Calculated properties

hexagonal Be (P6_3/mmc), at 12 GPa
functional: PBEsol
lattice parameter along the a axis: 2.192 Å
unit-cell parameter c: 3.471 Å
mass density: 2.073 g/cm³
average nearest-neighbor distance: 2.148 Å
shortest center-to-vertex distance in the Be coordination polyhedron: 2.148 Å
maximum first-shell bond length around beryllium: 2.192 Å
experiment: Be (P63/mmc) at ambient pressure: density 1850 kg/m³ (at STP); Be (hcp, P63/mmc) at ambient pressure: a = 2.27, c = 3.59 Å (298 K)

trigonal Hf5NbCN5 (P3m1)
functional: optB86b-vdW
calculated E_g: 0.00 eV

monoclinic ZrGeSiO6 (P2)
functional: r²SCAN
calculated E_g: 5.16 eV

tetragonal hafnium zirconium niobium nitride (Hf2Zr2NbN5) (I4/mmm), -1% biaxial strain in the (110) plane
functional: PBE
density of states within about 0.2 eV of the Fermi energy: 0.313 states/eV per atom
elastic strain energy: 5.074 meV/atom
average of the two in-plane principal stresses (tension taken as positive): -6.885 GPa

orthorhombic BIn3As4 (Amm2)
functional: PBEsol
cell volume per atom: 24.2 Å^3/atom

trigonal TiCuAl intermetallic (P3m1)
functional: PET-OMat-S (machine-learned potential)
remark: without LO-TO splitting
maximum zone-center phonon frequency (no LO-TO splitting): 291 cm-1

cubic barium strontium hafnium oxide (BaSrHf2O6) (Fm-3m), +3% biaxial strain in the (001) plane
functional: PBEsol
mass density: 7.600 g/cm³
average nearest-neighbor distance: 2.259 Å
shortest center-to-vertex distance in the Sr coordination polyhedron: 2.950 Å
maximum first-shell bond length around strontium: 3.011 Å
strain perpendicular to the (001) plane: -1.227 %

monoclinic ruthenium iron nitride (RuFe3N) (C2)
functional: PET-OMat-S (machine-learned potential)
min. optical phonon freq. at Γ (imag. as negative): -125.7 cm-1

hexagonal ordered Hg0.5Zn0.5Se (P6_3mc), P3m1 order with 50% unlike pairs
functional: Stillinger-Weber (force field)
cell volume per atom: 25.3 Å^3/atom

hexagonal Pd6GeSi2 (P-6), at 6 GPa
functional: PBEsol
(V − V_0)/V_0: -2.882 %

hexagonal tantalum manganese aluminum arsenide (TaMn6Al3As3) (P-6m2), -3.6% biaxial strain in the (0001) plane
functional: PBEsol
strain perpendicular to the (0001) plane: 1.073 %

ZrSnSe4 (P-3m1), +2% biaxial strain in the (0001) plane
functional: r²SCAN+D3(BJ)
lattice parameter along the a axis: 3.881 Å
unit-cell parameter c: 12.24 Å
mass density: 5.470 g/cm³
average nearest-neighbor distance: 2.719 Å
shortest center-to-vertex distance in the Se coordination polyhedron: 2.710 Å
maximum first-shell bond length around selenium: 2.728 Å

orthorhombic AlCu intermetallic (Pmmn), +3.6% biaxial strain in the (010) plane
functional: PBE
cell volume per atom: 14.0 Å^3/atom
experiment: unstrained AlCu (C2/m): volume 14.03 Å³/atom (diffraction)

1T-CrSe2
functional: LDA
density of states within about 0.2 eV of the Fermi energy: 0.599 states/eV per atom
average band velocity magnitude at E_F: 3.534 10⁵ m/s
DOS spin polarization near E_F: 70.83 %
maximum local spin moment: 2.168 μ_B

defect chalcopyrite ZnGa2Se4 (I-4), -2% biaxial strain in the (001) plane
functional: PBE
hole conductivity effective mass (directional harmonic mean): 0.267 mₑ

orthorhombic barium strontium titanium oxide (Ba2SrTi3O9) (Cmm2), -1.2% biaxial strain in the (010) plane
functional: PBEsol
lattice parameter along the a axis: 5.510 Å
b-axis length: 16.83 Å
unit-cell parameter c: 3.950 Å
mass density: 5.893 g/cm³
average nearest-neighbor distance: 2.086 Å
shortest center-to-vertex distance in the O coordination polyhedron: 1.875 Å

MoP (P-6m2), +2.4% biaxial strain in the (0001) plane
functional: PBE
cell volume per atom: 15.0 Å^3/atom
experiment: unstrained MoP (P-6m2): volume 14.35 Å³/atom (diffraction)

BaSr2Ti3O9 (P-3m1), -0.5% biaxial strain in the (0001) plane
functional: r²SCAN
calculated smallest direct gap: 2.487 eV

IrCu2In (R3m), at 2.5 GPa
functional: WC
density of states within about 0.2 eV of the Fermi energy: 0.493 states/eV per atom

Janus SnSSe (P3m1), -1.5% biaxial strain in the (0001) plane
functional: PBE+D3(BJ)
cell volume per atom: 23.6 Å^3/atom

rhombohedral magnesium cadmium zinc oxide (Mg2CdZn5O8) (R3m)
functional: SevenNet-0 (machine-learned potential)
bulk modulus K: 118 GPa

rhombohedral strontium aluminum titanium oxide (SrAl2TiO6) (R32)
functional: SevenNet-l3i5 (machine-learned potential)
enthalpy of formation: -2.79 eV atom⁻¹

rhombohedral SnIn2Se2Te2 (R3m)
functional: LDA
density of states within about 0.2 eV of the Fermi energy: 0.218 states/eV per atom

Mo4Te3 (R-3m), -0.8% biaxial strain in the (0001) plane
functional: PET-OMAD-S (machine-learned potential)
elastic strain energy: 1.779 meV/atom
average of the two in-plane principal stresses (tension taken as positive): -1.875 GPa